* scheelite-type yttrium arsenate: r2SCAN, with faces that PET-OMat relaxed and DFT didn't E_form (5 nm NP, MLFF-only slab relaxation) -2.529 eV/atom
* rhombohedral GaRhO3 (#148): r2SCAN meta-GGA atomic volume 10.2 Å³/atom
* AuAlO2 (R-3m): r2SCAN meta-GGA crystallographic density D_x 9.55 g cm⁻³, signed distance to the hull of all other phases (positive above) 14 meV atom⁻¹, E_coh 5.26 eV/atom
* double perovskite neodymium magnesium titanate, (100) surface: r2SCAN meta-GGA surface formation energy 1.48 J/m²
* high-temperature tetragonal niobium oxyphosphate: DFT (PBEsol) atomic volume 12.1 Å³/atom [expt.: NbO(PO4) (P4/n): volume = 11.97 Å³/atom (298 K, diffraction)]
* triclinic K2H2TeO5 (#2): DFT (PBEsol) theoretical bandgap 2.81 eV
* gamma-tricalcium phosphate: r2SCAN+rVV10 atomic volume 11.2 Å³/atom [expt.: volume = 11.42 Å³/atom (diffraction)]
* orthorhombic LaNi2AsN (#63), (010) surface: PET-MAD, on structures that it relaxed and DFT didn't (remark: on the La side of (010), nearest to N) MLIP activation barrier E_a for H2 dissociation from the gas phase at MLIP-optimized geometries 0.10 eV, transition-state energy E_TS for dissociative adsorption of H2 (ML force field for both relaxation and energies) 0.10 eV
* orthorhombic Ba3Al2Si2 (#71), (010) surface: DFT (PBE) surface formation energy 0.27 J/m²
* tetragonal YBi2O4I (#123): HSE06+D3 heat of formation -2.04 eV/atom
* La contact to GaP(110) with 2 monolayers of interfacial AlP: DFT (PBEsol) midgap state density (log10) 13.48 per eV and cm², ideal work of adhesion 2.36 J/m²
* tetragonal NaTlCdF6 (#107): r2SCAN meta-GGA atomic volume 13.2 Å³/atom